Q: What does r²SCAN give for beta-GeMn₂O₄?
A: The E_form is -1.91 eV atom⁻¹.

Task: estimate the Boltzmann equation in the hybrid HSE06 result for wurtzite GaN (space group P63mc) (temperature: 300).
Answer: orientationally averaged κ_ph at T = 300 K from the BTE with HSE06 force constants 235.04 W/(m K), κ_L along the lowest-κ direction at 300 K (HSE06, BTE) 231.75 W/(m K), lattice thermal conductivity anisotropy ratio κ_max/κ_min at 300 K (BTE, HSE06) 1.02, mean ratio of phonon linewidth to phonon frequency at 300 K from the Boltzmann equation with HSE06 force constants 0.18 % and off-diagonal fraction κ_OD/κ_L at 300 K from phonon Boltzmann transport at the HSE06 level 0.02 %
In the lab, it shows a thermal conductivity of 2.3 W/(cm K) (wurtzite, 298 K).

Q: What does r2SCAN+rVV10 give for orthorhombic silver sulfide Ag₂S (space group Cmcm, no. 63)?
A: The V/N is 19.4 Å³ per atom.
In the lab, Ag2S (P21/c) shows a volume of 17.97 Å³/atom (diffraction).

Q: What does DD-r2SCANH with spin-orbit coupling give for RbInMo2O8 (space group P-3m1)?
A: The DD-r2SCANH minimum direct gap minus fundamental gap is 0.00 eV.

Task: estimate the r²SCAN result for the monoclinic magnesium iridium oxide MgIrO₄ (010) surface (space group P2/c, no. 13).
Answer: ionisation energy 5.73 eV

Task: estimate the r²SCAN result for the trigonal Al₂Ga₃La₃O₁₄Sn (101̄2) surface (space group P321, no. 150).
Answer: surface formation energy 1.52 J m⁻²

Q: What does r2SCAN, for the best-conducting or the mean polarisation give for TiW8 (space group I4/mmm) (remark: above a zero of ε1 at 2.09 eV that is too damped to count)?
A: The lowest plasmon energy ħω_p (highest-conductivity or averaged polarization) is 10.41 eV.

Q: What does r2SCAN+U give for trirutile NiO₆Ta₂?
A: The shear modulus G is 95 GPa and the modulus of elasticity in tension is 249 GPa.

Task: estimate the r²SCAN result for trigonal calcium bismuth oxide Ca₄Bi₂O₉ (space group P3̄c1, no. 165).
Answer: lattice thermal conductivity along the a axis at 300 K from the Boltzmann transport equation with r2SCAN 6.05 W/(m K), b-axis lattice thermal conductivity at 300 K from the Boltzmann transport equation with r2SCAN 6.05 W/(m K), κ_L along c at 300 K (r2SCAN-BTE) 5.20 W/(m K), mean free path above which phonons carry half of the heat at 300 K (Boltzmann transport, r²SCAN) 72.1 nm, κ_L (avg., isotopically pure, 300 K, r2SCAN-BTE) 5.82 W/(m K) and four-phonon contribution to the total scattering rate of heat-carrying phonons at 300 K (BTE, r2SCAN) 3.3 %

Task: estimate the derived from AMSET without the carriers' screening of phonons (r2SCAN's bands fitted to HSE06's, with spin-orbit coupling), and from the phonons' Boltzmann equation (r2SCAN+rVV10) result for tetragonal Ga₄GeSb₂Te (space group I4̄, no. 82) (temperature: 600, bands: hse06, carriers: holes, doping: 19).
Answer: maximum p-type thermoelectric figure of merit at 600 K (κ_L scaled from 300 K) 0.317

Task: estimate the HSE06 result for SnGe2O6 (space group C2/c) (temperature: 300).
Answer: HSE06 lattice thermal conductivity κ_lat in the c direction at 300 K from the phonon Boltzmann equation 5.02 W/(m K)

Q: What does r²SCAN give for the orthorhombic barium aluminum germanide Ba₇Al₄Ge₉ (121) surface (space group Fmm2, no. 42)?
A: The surface formation energy is 0.63 J m⁻².

Q: What does r²SCAN give for trigonal cesium copper oxide CsCu₃O₂ (space group P3̄m1, no. 164)?
A: The net magnetic moment μ is 0.00 Bohr magnetons per atom.

Q: What does r²SCAN give for the monoclinic nickel platinum boride Ni₃Pt₂B₂ (112̄) surface (space group C2/m, no. 12) (non-spin-polarized)?
A: The work function Φ is 5.38 eV.

Q: What does r²SCAN give for WMn3B4 (space group Pm)?
A: The bulk modulus K is 257 GPa.

Q: What does HSE06 give for In8SiO14 (space group Pmc21)?
A: The calculated E_g^dir is 2.57 eV and the calculated band-gap energy (incl. SOC) is 2.57 eV.